DFT results

PBE gives the (001) facet of palladium diarsenide (Pa-3) (t_film = 6.0 Å) a computed band gap E_g of 0.16 eV.
HSE06@PBE gives LiAgCl2 (P4/mmm) a computed band gap E_g of 2.82 eV.
PBE0@PBE gives In2AlGa3N6 (P1) a computed band gap E_g of 3.15 eV.
PBEsol predicts that a sheet of S2Sc6Se3Te4 has a computed band gap E_g of 0.88 eV.
HSE06@PBE gives the (11-20) facet of ordered Hg0.25Zn0.75S (P3m1) (t_film = 7.7 Å) a computed band gap E_g of 2.92 eV.
revPBE+D3(BJ) predicts that ordered In0.75Al0.25P (I-42m) has a computed band gap E_g of 1.37 eV. Measurements on In0.75Al0.25P (alloy, P63mc) find a band gap of 2.05 eV (nanostructure, 300 K, cathodoluminescence).
PBEsol gives the (11-20) facet of AgCoCu2 (P-6m2) (t_film = 6.5 Å) a computed band gap E_g of 0.00 eV.
HSE06@PBE predicts that the (0001) facet of alpha-quartz silica (t_film = 7.3 Å) has a computed band gap E_g of 5.54 eV. As measured, bulk SiO2 (P3121) has a band gap of 8.6 eV (XPS valence edge plus core-level electron energy loss onset).
WC gives the (10-10) facet of Ba2NbS6Ti (P-3m1) (t_film = 5.8 Å) a computed band gap E_g of 0.00 eV.
HSE06@PBE predicts that the (010) facet of MgO2Sn (P21/m) (t_film = 3.5 Å) has a computed band gap E_g of 2.82 eV.
B3LYP predicts that Al2GaMg6O12Sc (Pm) has a computed band gap E_g of 5.36 eV.
GLLB-SC predicts that corundum-type indium oxide (R-3c) has a computed band gap E_g of 2.96 eV. In the lab, it shows a band gap of 3.0 eV (corundum type, approximate).
HSEsol gives a sheet of In2TeSe (Pmn21) (1 layer) a computed band gap E_g of 2.09 eV.
PBEsol predicts that SnPb3F8 (Pm-3m) has a computed band gap E_g of 3.46 eV.
AM05 gives InGa3As4 (Amm2) a computed band gap E_g of 0.00 eV. When In0.25Ga0.75As (alloy, F-43m) is measured, the band gap is 1.18 eV (film, strained on GaAs, optical measurement).
r2SCAN+rVV10 predicts that a sheet of 3R-MoSe2 (R3m) (1 layer) has a computed band gap E_g of 1.66 eV. In experiments on MoSe2 (R3m), the optical gap is 1.54 eV (nanostructure, 1 layer, photoluminescence).
HSE06@PBE gives B3GaIn2N6 (P-6) a computed band gap E_g of 2.90 eV.
PBEsol gives the (100) facet of tellurium (Cmmm) (t_film = 6.8 Å) a computed band gap E_g of 0.00 eV. In experiments on bulk Te (P3221), the band gap is 0.33 eV.
PBEsol predicts that the (010) facet of AsGa4P2Sb (Cm) (t_film = 6.0 Å) (remark: doubtful: the gap is so narrow that the bands may be crossed or inverted) has a computed band gap E_g of 0.13 eV.
HSE06 gives AlGa2N4Sc (P2/m) a computed band gap E_g of 2.60 eV.
HSE06@PBE predicts that the (10-10) facet of zincite (zinc oxide) (t_film = 8.5 Å) has a computed band gap E_g of 2.63 eV. Experimentally, bulk ZnO (hexagonal, P63mc) has a band gap of 3.3 eV.
HSE06 predicts that the (110) facet of 3C-aluminum nitride (t_film = 15.5 Å) has a computed band gap E_g of 4.04 eV. Measurements on bulk AlN (zincblende, F-43m) find a band gap of 5.34 eV.
HSE06@PBE predicts that the (010) facet of C3Ge2Sn (Imm2) (10.0 Å layer with hydrogen surface passivation) has a computed band gap E_g of 2.78 eV.
HSE06@PBE gives a sheet of ordered In0.5Ga0.5Se (Pm) (layer count 2) a computed band gap E_g of 1.82 eV.
PBE+D3(BJ) gives the (001) surface of CdSe (Fm-3m) (17.0 Å film) a computed band gap E_g of 0.00 eV. In experiments on bulk CdSe (phase not stated), the band gap is 1.74 eV (direct, approximate).
r2SCAN predicts that the (110) facet of CoMoSi (F-43m) (t_film = 5.9 Å) has a computed band gap E_g of 0.00 eV.
PBE predicts that silver aluminum telluride (P3m1) has a computed band gap E_g of 0.00 eV. Experimentally, AgAlTe2 (I-42d) has a band gap of 2.27 eV.
PBE+D3 gives Ga2AlP2Sb (P3m1) a computed band gap E_g of 0.00 eV.
HSE06@PBE predicts that the (11-20) facet of CdSeTeZn (R3m) (t_film = 4.4 Å) has a computed band gap E_g of 2.82 eV.
HSE06@PBE gives a sheet of PbO (Pmn21) (1 layer) a computed band gap E_g of 3.16 eV. When bulk PbO (phase not stated) is measured, the band gap is 2.8 eV.
LAK predicts that the (010) facet of AlAs4GaIn2 (Cm) (t_film = 4.2 Å) has a computed band gap E_g of 2.08 eV.
rev-vdW-DF2 predicts that NbS7SeTaW2 (Pm) has a computed band gap E_g of 0.00 eV.